{"formula": "LaPt3Si (lanthanum platinum silicide)", "sg": "Pm, no. 6", "case": "neutral missing La atom, 30-atom cell, chemical potentials of the pure elements", "xc": "PBE", "remark": "doubtful: it includes the strain energy of another functional's geometry", "E_f [eV]": 4.26}
{"formula": "1T-chromium ditelluride", "xc": "vdW-DF", "total magnetic moment per atom [μB per atom]": 0.82, "observed": "saturation moment per atom 0.7 μB (magnetisation)"}
{"formula": "TaNbN2 (tantalum niobium nitride)", "sg": "P-3m1, no. 164", "xc": "PBEsol", "lattice parameter a [angstrom]": 2.952, "c lattice constant [angstrom]": 11.07}
{"formula": "Si4C3Ge", "sg": "Amm2, no. 38", "case": "B substitutional on C (site 1 of 2), doped with 8.33% boron", "xc": "RPBE", "mean density of states in a window of roughly ±0.4 eV centred on E_F [states/eV per atom]": 0.086}
{"formula": "ZrSSe", "sg": "P-3m1, no. 164", "case": "free-standing 2D crystal, 3 ML", "xc": "LDA", "remark": "doubtful", "E_vac − E_CBM [eV]": 5.56}
{"formula": "HfZrGe2O8", "sg": "I-4, no. 82", "case": "neutral Hf-on-Ge antisite defect (site 2 of 2), 24-atom cell, chemical potentials of the pure elements", "xc": "MACE-MPA-0 (machine-learned potential)", "E_f [eV]": -5.02}
{"formula": "VMnP (vanadium manganese phosphide)", "sg": "P4/nmm, no. 129", "xc": "PBE", "mean density of states in a window of roughly ±0.2 eV centred on E_F [states/eV per atom]": 0.768, "near-E_F spin polarization [%]": -28.43, "largest local magnetic moment (spin contribution) [Bohr magnetons]": 1.540}
{"formula": "SnGeSi", "sg": "Cm, no. 8", "case": "(0 1 0)-oriented surface, H-passivated thin film, t = 6.3 Å", "xc": "PBE", "E_vac − E_CBM [eV]": 3.39}
{"formula": "Ga", "sg": "Cmce", "case": "(010) surface, 11.7 Å film", "xc": "r2SCAN", "computed electronic band gap [eV]": 0.00, "observed": "bulk Ga (Cmce): band gap 0 eV (a metal, no gap)"}
{"formula": "Nb2CS2", "case": "sheet", "xc": "PBEsol", "mean density of states in a window of roughly ±0.4 eV centred on E_F [states/eV per atom]": 0.286}
{"formula": "intermetallic CoCu", "sg": "P4/mmm, no. 123", "xc": "PBEsol", "mean density of states in a window of roughly ±0.4 eV centred on E_F [states/eV per atom]": 1.060, "near-E_F spin polarization [%]": -70.13, "largest local magnetic moment (spin contribution) [Bohr magnetons]": 1.762}
{"formula": "ScAgP2S6", "sg": "P-31c, no. 163", "case": "free-standing 2D crystal, 2 ML", "xc": "LDA", "CBM effective mass [m_0]": 1.81}
{"formula": "GePb2SiC3Sn", "sg": "Pmm2, no. 25", "xc": "r2SCAN+rVV10", "computed electronic band gap [eV]": 0.00}
{"formula": "Ge5Si", "sg": "P3m1, no. 156", "case": "neutral Ge-on-Si antisite defect, in the silicon-rich limit, using a cell of 24 atoms", "xc": "PBEsol", "remark": "doubtful", "E_f [eV]": -0.08}
{"formula": "Si (silicon)", "sg": "I4_1/amd, no. 141", "case": "neutral H interstitial, in-plane strain: +1% biaxial, plane: (001), cell size: 32 atoms, μ_i = μ_i(pure element)", "xc": "MACE-MPA-0 (machine-learned potential)", "E_f [eV]": 1.13}
{"formula": "Ti3Nb2CN4", "sg": "Cm, no. 8", "xc": "WC", "mean density of states in a window of roughly ±0.4 eV centred on E_F [states/eV per atom]": 0.395}
{"formula": "rock-salt NaCl", "sg": "Fm-3m", "case": "neutral Na vacancy, 32-atom cell, Na-rich", "xc": "AM05", "remark": "doubtful: it includes the strain energy of another functional's geometry", "E_f [eV]": 4.91}
{"formula": "B1 cesium chloride", "case": "(0 0 1)-oriented surface, d_slab = 6.9 Å", "xc": "PBEsol", "vertical distance between the film's topmost and bottommost nuclei [angstrom]": 3.417}
{"formula": "3R-copper indium oxide", "case": "neutral missing In atom, 28-atom supercell", "xc": "PBEsol", "avg. 1NN radial relaxation around the defect (+ outward, − inward) [angstrom]": 0.252, "largest displacement of a host atom [angstrom]": 0.255}
{"formula": "Pb2TeSe", "sg": "P4/mmm, no. 123", "xc": "LDA", "mixing energy relative to PbTe and PbSe in the Fm-3m structure [meV/atom]": 34.94}
{"formula": "C15 YIr2", "sg": "Fd-3m, no. 227", "case": "neutral H interstitial, 24-atom supercell", "xc": "r2SCAN", "remark": "doubtful: the average over energy may be far from the value at the Fermi level itself, and can even change the other way", "mean density of states in a window of roughly ±0.4 eV centred on E_F [states/eV per atom]": 0.651}
{"formula": "YSi2NbO8", "sg": "I-4, no. 82", "case": "Al substitutional on Si (site 2 of 2), site fraction 1/4", "xc": "PBEsol", "computed widest band gap in the vicinity of the Fermi level [eV]": 2.390, "computed electronic gap between occupied and empty levels [eV]": 0.000}
{"formula": "HfSnS2Se2", "sg": "P3m1", "case": "neutral Sn-on-S antisite (next to 3 Sn), 24-atom cell", "xc": "r2SCAN", "remark": "doubtful", "total spin magnetic moment of the cell [Bohr magnetons]": 0.445, "largest local magnetic moment (spin contribution) [Bohr magnetons]": 0.103}
{"formula": "Al2SeS", "case": "neutral missing Al atom (next to 1 Al and 3 Se) in a sheet, 36-atom supercell", "xc": "LDA", "remark": "doubtful", "work function φ [eV]": 5.86}
{"formula": "ZrTiSi4 (zirconium titanium silicide)", "sg": "F222, no. 22", "xc": "LDA", "mean density of states in a window of roughly ±0.4 eV centred on E_F [states/eV per atom]": 0.363}
{"formula": "AgCuSn", "sg": "I4/mmm", "case": "(001) surface, 19.9 Å film", "xc": "r2SCAN", "remark": "doubtful", "mean density of states in a window of roughly ±0.2 eV centred on E_F [states/eV per atom]": 0.349}
{"formula": "Nb2CN", "sg": "R-3m", "case": "(11-20) surface, 7.8 Å film", "xc": "PBEsol", "mean density of states in a window of roughly ±0.2 eV centred on E_F [states/eV per atom]": 0.423}
{"formula": "Zn6Te2S3Se", "sg": "Pmm2, no. 25", "xc": "PET-OMAD-S (machine-learned potential)", "volume per atom [Å³/atom]": 22.5}
{"formula": "wurtzite magnesium telluride", "case": "(11-20)-oriented surface, d_slab = 16.0 Å", "xc": "MACE-MPA-0+D3(BJ) (machine-learned potential)", "γ_surf [J/m2]": 0.46}
{"formula": "Ta2S5 (tantalum sulfide)", "sg": "Pmmn, no. 59", "xc": "PW91", "remark": "doubtful: it includes the strain energy of another functional's geometry", "E_form [eV per atom]": -0.75}
{"formula": "Cs2Mg2Br3I3", "sg": "P-6m2", "case": "neutral Cs vacancy (site 2 of 2), 30-atom cell", "xc": "PBE0", "computed widest band gap in the vicinity of the Fermi level [eV]": 4.419, "computed electronic gap between occupied and empty levels [eV]": 0.900, "total spin magnetic moment of the cell [Bohr magnetons]": 1, "largest local magnetic moment (spin contribution) [Bohr magnetons]": 0.079}
{"formula": "2H-niobium disulfide", "case": "neutral missing Nb atom, 24-atom supercell", "xc": "rev-vdW-DF2", "avg. 1NN radial relaxation around the defect (+ outward, − inward) [angstrom]": 0.035, "largest displacement of a host atom [angstrom]": 0.067}